Simulation summary

DFT-HSE06 run on KInSe2 (#15) finished: mean atomic volume = 33 Å³/atom; vs experimental value: volume = 31.17 Å³/atom (diffraction)
r²SCANh run on huanzalaite (magnesium tungstate) finished: mean atomic volume = 11 Å³/atom; vs experimental value: volume = 11.00 Å³/atom (diffraction)
DFT-r2SCAN run on orthorhombic silver niobate (#57) finished: mean atomic volume = 12 Å³/atom; vs experimental value: volume = 12.15 Å³/atom (292 K, diffraction)
rVV10 run on chromium(III) oxychloride (#59) finished: mean atomic volume = 16 Å³/atom
DFT-r2SCAN run on phenacite-type lithium molybdate finished: mean atomic volume = 13 Å³/atom; vs experimental value: volume = 13.49 Å³/atom (150 K, diffraction)
r²SCANh run on LaAu (#62) finished: mean atomic volume = 28 Å³/atom
DFT-PBE run on olivine magnesium orthosilicate finished: mean atomic volume = 11 Å³/atom; vs experimental value: volume = 10.36 Å³/atom (295 K, diffraction)
r²SCAN+D4 run on Ba5Nb4O15 (#164) finished: mean atomic volume = 14 Å³/atom; vs experimental value: volume = 14.28 Å³/atom (298 K, diffraction)